How well do first-principles methods describe double perovskite Sr2CeIrO6?

Volume
- calculated, GGA-PBE: 14.4 Å³/atom
- calculated, GGA-PBEsol: 13.88 Å³/atom
- calculated, MACE-MPA-0 (machine-learned potential): 14.4 Å³/atom
- calculated, r2SCANh: 14 Å³/atom
- calculated, r2SCAN+U: 14.12 Å³/atom
- calculated, r²SCAN: 14.12 Å³/atom
- experiment: 14.07 Å³/atom (diffraction)

Band gap
- calculated, HSE: 1.27 eV
- calculated, r2SCANh: 0.96 eV
- calculated, r2SCAN+U: 0.00 eV
- calculated, GGA-PBEsol: 0.00 eV
- calculated, GGA-PBE: 0.00 eV
- calculated, r²SCAN: 0.00 eV
- experiment: 0.3 eV (activation fit to high-temperature resistivity)